Calculations on a (001) slab of tantalum disilicide in Fddd (13.0 Å film) with DFT (PBE) yield a DOS near E_F (about ±0.2 eV) of 0.615 states/eV per atom.
With DFT (PBEsol), we obtain for the neutral point defect Ti_{Nb} in Al2Ru4NbTi in R-3m (32-atom cell) (remark: doubtful) a DOS near E_F (about ±0.4 eV) of 0.539 states/eV per atom.
With PET-OMat-S+D3(BJ) (machine-learned potential), we obtain for the point defect Hg_{In} in ordered In0.5Ga0.5Se in P-6m2 (1 in 8) a substitutional energy of 1.02 eV.
With revPBE, we obtain for barium lithium fluoride in Pm-3m a calculated largest spacing between adjacent energy levels near the Fermi level of 6.865 eV and a calculated HOMO-LUMO gap of 6.865 eV. Experiment gives LiBaF3 (Pm-3m) an optical gap of 10.08 eV (single crystal, VUV absorption edge).
With PET-OMat-S (machine-learned potential), we obtain for the neutral point defect Zr_{i} in ordered Hf0.5Zr0.5O2 in P-4m2 (24-atom cell, from the pure elements) an energy of formation of 3.86 eV.
With DFT (PBEsol), we obtain for a slab cut parallel to the (110) plane of metallic lithium (about 7 Å thick, with Ca for the outermost Li) a work function Φ of 3.57 eV.
With r²SCAN+rVV10, we obtain for a neutral Mn vacancy in Y2Mn2O7 in Fd-3m (44-atom cell) a total spin moment per cell of 17 Bohr magnetons and a maximum spin magnetic moment on a single atom of 2.541 Bohr magnetons.
With SevenNet-l3i5 (machine-learned potential), we obtain for the point defect Ti_{Hf} (site 4 of 5) in NbHf5CN5 in P3m1 (1 in 15) a substitutional energy of 0.28 eV.